First-principles data

SevenNet-l3i5 (machine-learned potential) gives Na2TaNbO6 (R-3) a lowest zone-center optical phonon frequency (negative if imaginary) of -118.0 cm⁻¹.
r²SCAN+D3(BJ) predicts that AlB5N5P (P3m1) has a formation enthalpy of -0.56 eV atom⁻¹.
PBE+U gives Mn5ZnO8 (F-43m) a volume of 11.6 Å³/atom.
Measurements on BN (F-43m) find a density of 3.49 g/cm³ (cubic, polycrystal, compact pressed at 2440 C, no residual graphitic BN, water immersion) and a = 3.616 Å (zincblende, X-ray powder diffraction). r²SCAN predicts that zinc-blende boron nitride has a density ρ of 3.505 g/cm3, a nearest-neighbor distance averaged over all atoms of 1.563 Å, a lattice parameter along the a axis of 3.610 Å and a N-site bond length averaged over the 4 nearest neighbours of 1.563 Å.